## rhombohedral InGa6P3As4 (R3m, #160)
HSE06 results
computed direct gap Eg,dir: 1.533 eV

## SnH2F2 (C2/c), at 1 GPa
HSE06+D3 results
remark: doubtful: it relaxed to a cell whose proportions differ from the given one's by over 8%
computed direct gap Eg,dir: 7.243 eV
mh* (harmonic average over directions): 1.329 m_0

## monoclinic Cu4ZnHgSn2Se6Te2 (Cm, #8), -3% uniaxial deformation along [010]
HSE06 results
computed direct gap Eg,dir: 0.383 eV

## Ga6AsP5 (C222), +1.6% uniaxial strain along [010]
r2SCAN results
computed direct gap Eg,dir: 1.757 eV

## monoclinic CsScH2P2O8 (P21/c, #14), +3% uniaxial deformation along [100]
vdW-DF-C09 results
computed direct gap Eg,dir: 4.846 eV

## monoclinic Ru2SiGe (P21, #4), with the lattice vectors of Fe2SiGe
QSGW results
remark: doubtful
computed direct gap Eg,dir: 0.581 eV
measured: unstrained RuSi0.5Ge0.5 (alloy, P213): band gap 0.2 eV (electrical transport)

## monoclinic Mg4CdZnS6 (P2/m, #10), under an applied pressure of 4 GPa
LDA results
computed direct gap Eg,dir: 1.546 eV

## monoclinic C7H12Cl6N6O6 (C2, #5), under an applied pressure of 1 GPa
r2SCAN0 results
computed direct gap Eg,dir: 6.406 eV